Computed values

With PBE, we obtain for PbHgSSe (Pmm2) an average volume per atom of 28 A^3/atom.

Calculations on Al5P2As2Sb (I-4m2) with PBE (remark: doubtful) yield a hole effective mass (harmonic mean over directions) of 0.400 m₀.

Calculations on In₃AlP₄ (Cm) (uniaxial strain ε = -0.8% along [001]) with vdW-DF-cx yield an average volume per atom of 25 A^3/atom.

With PBE, we obtain for InPS₄ (I4̄) ((001) in-plane biaxial strain of +2%) an average volume per atom of 27 A^3/atom. In the lab, unstrained InPS4 (I-4) shows a volume of 23.87 Å³/atom (diffraction).

With PBEsol, we obtain for HgZn2SeTe2 (P3m1) (+4.5% biaxial strain in the (10-10) plane) (remark: without LO-TO splitting) a highest Γ-point phonon frequency of 191 cm⁻¹.

With PBEsol, we obtain for H2ZnSO5 (P-1) (-3.6% biaxial strain in the (100) plane, other dimensions held) a hole effective mass (harmonic mean over directions) of 1.973 m₀, a total energy per atom referenced to zero strain of 16.87 meV per atom and an average in-plane stress (tensile positive) of -7.666 GPa.

With PBEsol, we obtain for Pt₂Ni₂SiGe₃ (Pm) an E_form of -0.5 eV per atom.

Calculations on V₃Pd₆Ni₆Al (P6̄m2) with PBE yield a max. atomic spin moment m_s of 0.710 μB.

Calculations on Fe₃RhN (Pm3̄m) ((111) in-plane biaxial strain of +0.8%) with MACE-MPA-0 (machine-learned potential) yield an average volume per atom of 12 A^3/atom.

With PBE, we obtain for Cd₂AgSn₂ (I4₁/amd) a mean density of states in a window of roughly ±0.2 eV centred on E_F of 0.411 states/eV per atom.

With PBEsol, we obtain for MnCo₂Al (I4/mmm) an average volume per atom of 11 A^3/atom.

Calculations on zinc-blende indium antimonide (F4̄3m) with PBE0 yield a calculated minimum direct energy gap of 0.719 eV. Measurements on it find a band gap of 0.17 eV (sphalerite, 300 K, direct).